crystal  space group  case  experimental value  theory  remark  volume [Å³/atom]
Cr1 Ge1 O3  Pmma, No. 51  alternating spin-up and spin-down (100) planes  -  r2SCAN+rVV10  -  12
Cs1 Rh1 S2  R3m, No. 160  -  -  rVV10  -  23
Ba2 La1 O6 Ru1  R-3, No. 148  -  Ba2 La1 O6 Ru1 (P-1): volume 15.59 Å³/atom (diffraction)  HSE06  -  16
Fe5B2Si  I4/mcm  at 6 GPa  -  PET-OMat-S (machine-learned potential)  -  9
C5H10N2O6  P21  at 6 GPa  C5H10N2O6 (P21) at ambient pressure: volume 9.01 Å³/atom (80 K, diffraction)  CHGNet 0.3.0+D3(BJ) (machine-learned potential)  -  7
Nb1 Ni4 V1  Pmmn, No. 59  -  -  LDA  -  11
Hf1 Ni1 Si3  P2/m, No. 10  (100)-plane biaxial strain: +1.6%  -  PBEsol  -  15
Cu2 Si2 Zn1  C2/m, No. 12  (001)-plane biaxial strain: +1%  -  PBEsol  -  14
Ru3Ge  P63/mmc  -  -  HSE06  -  14
PdNi5Te6Se2  R3m  at 1.5 GPa  -  PBEsol  -  20
Ag2 Au9 Pd1  C2/m, No. 12  -  -  PBEsol  -  17
As1 Cu3 Se4  P-43m, No. 215  -  -  BEEF-vdW  -  23
Co4 Ni5  I4/mmm, No. 139  -  -  SevenNet-0 (machine-learned potential)  -  11
Co1 Fe4 Sn2  R-3m, No. 166  under 3 GPa  -  PBEsol  -  13
phosphorus  Fmmm, No. 69  under 3 GPa  P (Cmce) at ambient pressure: volume 19.03 Å³/atom (293 K, diffraction)  PBEsol+D3(BJ)  doubtful  14
SrCdW2O8  I-4  -  -  PBEsol  -  13
Al2 Cu2 Ir1 Pt1 Ti2  P-4m2, No. 115  -  -  PET-OMat-S (machine-learned potential)  -  14
S2 Se2 Sn1 Ti1  Cm, No. 8  -1.6% [010] uniaxial strain  -  rev-vdW-DF2  -  23
P2 Pd8 Sb1  C2/m, No. 12  (100)-plane biaxial strain: +1.5%  -  PET-MAD-S 1.6 (machine-learned potential)  -  16
V5Ru3  P4/mmm  +1.5% biaxial strain in the (001) plane  -  r2SCAN+SOC  -  13
Bi1 Cd2 O6 Sc1  R3, No. 146  -  -  HSE06  -  13
enargite-type copper selenophosphate  -  +2% [100] uniaxial strain  unstrained Cu3PSe4 (Pmn21): volume 20.45 Å³/atom (diffraction)  PBEsol  -  20
H2 K2 Te1  C2/c, No. 15  -  -  PBEsol+D3(BJ)  -  24
Al1 Co1 Mn1 Ta1  F-43m, No. 216  (110)-plane biaxial strain: +1.6%  -  PBEsol  -  13